How well do first-principles methods describe Ca5Al6O14 (Cmc21)?

Volume
- calculated, DFT-HSE06: 12.76 Å³/atom
- calculated, r2SCAN0: 12.55 Å³/atom
- calculated, DFT-r2SCAN: 12.72 Å³/atom
- expt.: 12.70 Å³/atom (diffraction)

Density
- calculated, DFT-r2SCAN: 3.06 g/cm³
- calculated, DFT-HSE06: 3.05 g/cm³
- calculated, r2SCAN0: 3.1 g/cm³
- expt.: 3067 kg/m³, or 3.067 g/cm³ (X-ray density)